First-principles data

compound; space group; case; measured; method; remark; result
lithium ruthenate; C2/m, No. 12; -; -; DFT (LDA); -; mean density of states in a window of roughly ±0.4 eV centred on EF 0.492 states/eV per atom
VMo2PtS8; P2/m, No. 10; -; -; rev-vdW-DF2; -; "mean density of states in a window of roughly ±0.4 eV centred on EF 0.506 states/eV per atom; near-EF spin polarization 31.72 %; maximum site-projected spin moment 1.097 μ_B"
Sc3Sb2Te; C2/m; Immm order; -; LAK; -; mean density of states in a window of roughly ±0.4 eV centred on EF 0.429 states/eV per atom
Co6NiTa2Sn2; P3m1, No. 156; -; -; r²SCAN+rVV10; -; mean density of states in a window of roughly ±0.4 eV centred on EF 1.021 states/eV per atom
Sr4Pd8Bi3Sb; Fmm2; -3% biaxial strain in the (010) plane; -; r²SCAN-L; -; mean density of states in a window of roughly ±0.4 eV centred on EF 0.469 states/eV per atom
Zr8Ir5RhPd2; Cm, No. 8; with the lattice vectors of Zr8Ir5RhCo2; -; DFT-PBEsol; -; mean density of states in a window of roughly ±0.4 eV centred on EF 0.666 states/eV per atom
epsilon-cobalt metal; P4132, No. 213; under biaxial strain of -3% in the (110) plane; unstrained Co (phase not stated): ordered moment 1.71 μB (for Co, net of 3d and 4s parts, neutron diffraction); DFT (r2SCAN); -; "mean density of states in a window of roughly ±0.4 eV centred on EF 0.887 states/eV per atom; near-EF spin polarization -71.21 %; maximum site-projected spin moment 1.958 μ_B; strain-induced change in total energy 22.67 meV per atom; average in-plane stress (tensile positive) -11.45 GPa"
Ag2PbSe3; Cmc21, No. 36; -; -; TASK; -; mean density of states in a window of roughly ±0.4 eV centred on EF 0.410 states/eV per atom
orthorhombic MnCoGe; -; +2.25% shear, axes [100] and [001]; unstrained MnCoGe (Pnma): ordered moment 3.54 μB (for Mn, 1.2 K, neutron powder diffraction); SOGGA; -; "mean density of states in a window of roughly ±0.4 eV centred on EF 0.630 states/eV per atom; near-EF spin polarization -30.14 %; maximum site-projected spin moment 3.036 μ_B"
MnPd4Cu; P-1, No. 2; -; -; HSE12s; -; "mean density of states in a window of roughly ±0.4 eV centred on EF 0.316 states/eV per atom; maximum site-projected spin moment 4.531 μ_B"
ZrRuSi; Pnma, No. 62; -; -; DFT (LDA); -; mean density of states in a window of roughly ±0.4 eV centred on EF 0.539 states/eV per atom
CoAu7; I4/mmm, No. 139; -; -; BEEF-vdW; -; "mean density of states in a window of roughly ±0.4 eV centred on EF 0.515 states/eV per atom; maximum site-projected spin moment 1.866 μ_B"
Pb3Ag2Zn2P4; P-3m1, No. 164; -; -; hybrid DFT (HSE06); -; mean density of states in a window of roughly ±0.4 eV centred on EF 0.106 states/eV per atom
Ta6CAs5; Amm2, No. 38; -; -; optPBE-vdW; -; mean density of states in a window of roughly ±0.4 eV centred on EF 0.630 states/eV per atom
Pt2SiSn; Fdd2, No. 43; with the lattice vectors of Pt2GeSn; -; hybrid DFT (HSE06); -; mean density of states in a window of roughly ±0.4 eV centred on EF 0.310 states/eV per atom
AlBNSb; P3m1, No. 156; -; -; DFT (LDA); -; mean density of states in a window of roughly ±0.4 eV centred on EF 0.158 states/eV per atom
Zr3Ta4C7; R3m, No. 160; under biaxial strain of -4.5% in the (0001) plane; -; DFT-PBEsol; -; "mean density of states in a window of roughly ±0.4 eV centred on EF 0.264 states/eV per atom; strain-induced change in total energy 95.67 meV per atom; average in-plane stress (tensile positive) -30.83 GPa"
Ag8In3; C2/m, No. 12; +1.2% shear, axes [100] and [010]; -; DFT-PBEsol; -; "mean density of states in a window of roughly ±0.4 eV centred on EF 0.271 states/eV per atom; strain-induced change in total energy 0.496 meV per atom; shear stress component 0.678 GPa"
TaNb2MoCo8; P3m1, No. 156; pressure: 10 GPa; -; HISS; doubtful: the cell isn't fully relaxed; "mean density of states in a window of roughly ±0.4 eV centred on EF 0.400 states/eV per atom; near-EF spin polarization 2.38 %; maximum site-projected spin moment 2.171 μ_B"
Nb3Ti4Ge4; Immm, No. 71; -; -; DFT (r2SCAN); -; mean density of states in a window of roughly ±0.4 eV centred on EF 0.663 states/eV per atom
Fe2Rh8Zn2SnPb3; I4/mmm; +0.8% uniaxial strain along [001]; -; DFT (r2SCAN); -; "mean density of states in a window of roughly ±0.4 eV centred on EF 0.478 states/eV per atom; near-EF spin polarization -41.62 %; maximum site-projected spin moment 3.418 μ_B; strain-induced change in total energy 0.255 meV per atom; stress along the uniaxial loading direction (positive for tension) 0.869 GPa"
AuGe4; P3121; on the lattice of IrGe4; -; DFT (LDA); -; mean density of states in a window of roughly ±0.4 eV centred on EF 0.394 states/eV per atom
TiWCo9Cu; R3m; +1.5% uniaxial strain along [1-100], other dimensions held; -; DFT (r2SCAN); doubtful; "mean density of states in a window of roughly ±0.4 eV centred on EF 0.819 states/eV per atom; near-EF spin polarization -63.06 %; maximum site-projected spin moment 1.664 μ_B; strain-induced change in total energy 2.697 meV per atom; stress along the uniaxial loading direction (positive for tension) 4.815 GPa"
Ru6In5P; Immm, No. 71; with the lattice vectors of Ru6Al5P; -; hybrid DFT (HSE06); -; mean density of states in a window of roughly ±0.4 eV centred on EF 0.311 states/eV per atom
CuRuTi2; P4/mmm, No. 123; -; -; DFT-PBEsol; -; mean density of states in a window of roughly ±0.4 eV centred on EF 0.856 states/eV per atom
MnCu2; Pnma, No. 62; with the lattice vectors of MnPt2; -; DFT-PBEsol; -; "mean density of states in a window of roughly ±0.4 eV centred on EF 0.649 states/eV per atom; maximum site-projected spin moment 3.701 μ_B"
Sr3Pd3Ga2Sn; Cm; -; -; DFT (r2SCAN); -; "mean density of states in a window of roughly ±0.4 eV centred on EF 0.404 states/eV per atom; energy relative to the ordered Amm2 structure -8.920 meV per atom"
GeSi10C5; P3m1, No. 156; -; -; DFT-PBEsol; -; mean density of states in a window of roughly ±0.4 eV centred on EF 0.251 states/eV per atom
In2GaSb3; C2/m, No. 12; -; -; DFT-PBEsol; -; mean density of states in a window of roughly ±0.4 eV centred on EF 0.381 states/eV per atom
Ba5Zn6; P-6m2, No. 187; -; -; rev-vdW-DF2; -; mean density of states in a window of roughly ±0.4 eV centred on EF 0.836 states/eV per atom
Au7Cu2In2; Immm, No. 71; -; -; DFT (r2SCAN); -; mean density of states in a window of roughly ±0.4 eV centred on EF 0.297 states/eV per atom
ZrNiRh2; Pmmm; -; -; DFT-PBEsol; doubtful: it relaxed to a cell whose proportions differ from the given one's by over 8%; mean density of states in a window of roughly ±0.4 eV centred on EF 0.967 states/eV per atom